Simulation summary

As measured, unstrained Si3N4 (P63/m) has a highest zone-centre phonon of 1047 cm⁻¹ (Raman). willemite-II trisilicon tetranitride ((001) plane strained biaxially by +2%, remaining dimensions unchanged) was studied in PBEsol (remark: without LO-TO splitting), where its maximum zone-center phonon frequency (no LO-TO splitting) equals 876 1/cm.
As measured, TlI (Cmcm) has a band gap of 2.79 eV. Within PW91, TlI (space group Cmcm) is found to have a calculated Eg of 2.07 eV.
Within PBE, a free-standing 2D crystal of NbHfS4 (uniaxial Δa/a0 = +2.4%, with a the shortest lattice vector) is found to have a vacuum work function of 5.41 eV.
Sn2SiGeO8 (space group Immm) (+2% biaxial strain in the (001) plane) was studied in r2SCAN, where its CBM effective mass equals 0.20 m₀.
rock-salt tantalum monocarbide was studied in PBEsol, where its density of states within about 0.2 eV of the Fermi energy equals 0.315 states/eV per atom and its Fermi-surface average of vF equals 9.573 10⁵ m/s.
Measurements on YAlO3 (GdFeO3-type perovskite, Pnma) find a bulk modulus of 192 GPa (isothermal, from high-pressure compression). cubic perovskite YAlO3 (space group Pm-3m) was studied in r2SCAN+rVV10, where its bulk elastic modulus equals 226 GPa.
Within vdW-DF-cx, monoclinic Sn4Cu3Au (space group #10) (+1.5% axial strain in the [100] direction) (remark: doubtful: the k-mesh, or the interpolation on it, may be too coarse) is found to have a density of states within about 0.2 eV of the Fermi energy of 0.336 states/eV per atom.
orthorhombic Al4CuTi (space group #67) was studied in EAM (force field) (remark: doubtful: it relaxed to a cell whose proportions differ from the given one's by over 8%), where its average volume per atom equals 17.7 Å³/atom.